{"compound": "Al3AsInSb3", "space_group": "Cm", "method": "rSCAN", "remark": "doubtful: it includes the strain energy of another functional's geometry", "formation energy [eV atom⁻¹]": -0.33}
{"compound": "Al5Y4Zr", "space_group": "P4/mmm", "method": "GGA-PBEsol", "lowest ω_opt(Γ) (< 0 if imaginary) [cm-1]": 71.81}
{"compound": "GaGe5", "space_group": "P-6m2", "method": "r²SCAN", "theoretical band gap [eV]": 0.00}
{"compound": "H6Mg2Sr", "space_group": "P4/mmm", "method": "r²SCAN", "remark": "doubtful: two programs disagree under PBEsol", "birefringence (n_e − n_o)": -0.093}
{"compound": "Ni5Sn", "space_group": "Cmmm", "method": "HSE", "remark": "doubtful", "V/N [A^3/atom]": 12.5}
{"compound": "RbBa2O6At", "space_group": "R-3", "method": "GGA-PBEsol", "static relative permittivity": 12.8}
{"compound": "HgS6Te2Zn7", "space_group": "P3m1", "method": "PET-OMat-S+D3(BJ) (machine-learned potential)", "formation energy [eV atom⁻¹]": -0.61}
{"compound": "AlRhRuTi", "space_group": "F-43m", "method": "r²SCAN", "formation energy [eV atom⁻¹]": -1.06}
{"compound": "Cd2MgSrZn2", "space_group": "P-3m1", "method": "HSE", "V/N [A^3/atom]": 24.0}
{"compound": "GaLaSe2", "space_group": "Pm", "method": "GGA-PBEsol", "formation energy [eV atom⁻¹]": -1.42}
{"compound": "AsAu2Cs4Sb", "space_group": "Amm2", "method": "GGA-PBEsol", "shear sound speed (polycrystalline) [km s⁻¹]": 0.949, "Debye temperature Θ_D from the average sound velocity [K]": 94.67}
{"compound": "tantalum phosphide (TaP)", "space_group": "Cmcm", "method": "DFT-LDA", "density of states within about 0.2 eV of the Fermi energy [states/eV per atom]": 0.423, "average Fermi velocity [10⁵ m/s]": 5.196}
{"compound": "GaKS4Si", "space_group": "I-4", "method": "HSE", "elastic tensor component C13 [GPa]": 17.67, "elastic tensor component C33 [GPa]": 33.56, "elastic tensor component C44 [GPa]": 13.64, "ν_H": 0.262, "polycrystalline P-wave velocity [km s⁻¹]": 4.381, "shear sound speed (polycrystalline) [km s⁻¹]": 2.488}
{"compound": "HRhTe2", "space_group": "Pmn21", "method": "DFT-LDA", "V/N [A^3/atom]": 20.7}
{"compound": "FeGa5La", "space_group": "P4/mmm", "method": "HSE", "remark": "not the ground state; doubtful; without LO-TO splitting", "highest Γ-point phonon frequency [cm-1]": 243}
{"compound": "Ti2TaWC4", "space_group": "P2/m", "method": "GGA-PBEsol", "bulk modulus K [GPa]": 316}
{"compound": "BaNaO6ScW", "space_group": "F-43m", "method": "MS1", "remark": "doubtful", "orientationally averaged effective hole mass (harmonic average) [m0]": 1.594}
{"compound": "GeO6SiSn", "space_group": "P312", "method": "SevenNet-l3i5 (machine-learned potential)", "bulk modulus K [GPa]": 190}
{"compound": "LuTaN2O", "space_group": "Ima2", "method": "GGA-PBEsol", "remark": "without LO-TO splitting", "highest Γ-point phonon frequency [cm-1]": 912}
{"compound": "BBaKO3", "space_group": "C2/m", "method": "DD-RSH-CAM", "theoretical band gap [eV]": 7.29}
{"compound": "As3In4P", "space_group": "Cm", "method": "PET-OMat-S (machine-learned potential)", "V/N [A^3/atom]": 28.9}
{"compound": "AlGe3Ni4", "space_group": "Im-3m", "method": "r²SCAN", "formation energy [eV atom⁻¹]": -0.14}
{"compound": "Cd2Hg2Se5Sn", "space_group": "I-4m2", "method": "DFT-LDA", "theoretical band gap [eV]": 0.00}
{"compound": "InNi2PdSb", "space_group": "P3m1", "system": "at 10 GPa", "method": "r²SCAN", "V/N [A^3/atom]": 15.3}
{"compound": "CdSeSnTe", "space_group": "Pmc21", "system": "in the SnGeSeTe lattice", "method": "rVV10", "density of states within about 0.2 eV of the Fermi energy [states/eV per atom]": 0.150}
{"compound": "Ge2Si2TaW", "space_group": "Amm2", "method": "GGA-PBEsol", "ρ(300 K) [μΩ·cm]": 13.7}
{"compound": "AlCGaNY6", "space_group": "F-43m", "method": "r2SCAN+rVV10", "density of states within about 0.4 eV of the Fermi energy [states/eV per atom]": 0.284}
{"compound": "AlGe4La4Pt3", "space_group": "C2", "method": "GGA-PBEsol", "V/N [A^3/atom]": 22.6}
{"compound": "nickel monosilicide (NiSi)", "space_group": "P4/nmm", "system": "in the PdSi lattice", "method": "HSEsol+SOC", "density of states within about 0.2 eV of the Fermi energy [states/eV per atom]": 0.250, "average Fermi velocity [10⁵ m/s]": 7.373}
{"compound": "Ir2TaZr5", "space_group": "P-4m2", "method": "GGA-PBEsol", "V/N [A^3/atom]": 18.7}
{"compound": "Ba2O5Y2", "space_group": "C2/m", "method": "r²SCAN", "min. Ba–1NN distance [angstrom]": 2.658, "first-shell Ba bond distance (max.) [angstrom]": 2.992}
{"compound": "titanium (Ti)", "space_group": "P6/mmm", "system": "uniaxial strain ε = +1.5% along [0001]", "method": "MEAM (force field)", "V/N [A^3/atom]": 17.9, "measured": "unstrained Ti (P63/mmc): volume = 17.66 Å³/atom (diffraction)"}